Computed values

- Ga7N3As3Sb (R3m): MACE-MPA-0 (machine-learned potential) (remark: without LO-TO splitting) highest Γ-point phonon frequency 472 1/cm
- Nb2RuCu (P4mm): PET-OMat-S (machine-learned potential) (remark: without LO-TO splitting) highest Γ-point phonon frequency 232 1/cm
- trigonal BaSi2 (P-3m1): DFT (PBE) (remark: without LO-TO splitting) highest Γ-point phonon frequency 390 1/cm; vs observed: BaSi2 (orthorhombic, Pnma): highest zone-centre phonon = 486 cm⁻¹ (film, Raman microscopy)
- SiGe (Pmma), -1% biaxial strain in the (001) plane: GFN1-xTB (tight binding) (remark: without LO-TO splitting) highest Γ-point phonon frequency 440 1/cm; vs observed: Si0.5Ge0.5 (diamond-type random alloy, Fd-3m): highest zone-centre phonon = 490 cm⁻¹ (film, 300 K, Raman scattering)
- WSSe, 2D sheet, -1.5% in-plane biaxial strain: DFT (PBE) (remark: without LO-TO splitting) highest Γ-point phonon frequency 409 1/cm
- BN (Fmm2), at 4 GPa: rev-vdW-DF2 (remark: without LO-TO splitting) highest Γ-point phonon frequency 1361 1/cm; vs observed: BN (hexagonal, P63/mmc) at ambient pressure: highest zone-centre phonon = 1370 cm⁻¹ (Lorentz oscillator parameters from literature infrared data)
- Pd6Ge2Si (P-6): PET-OMAD-S (machine-learned potential) (remark: without LO-TO splitting) highest Γ-point phonon frequency 323 1/cm
- GaP (P63mc), fixed GaAs cell: SevenNet-l3i5+D3(BJ) (machine-learned potential) (remark: without LO-TO splitting) highest Γ-point phonon frequency 316 1/cm; vs observed: unstrained GaP (F-43m): highest zone-centre phonon = 366 cm⁻¹ (300 K, infrared reflectivity)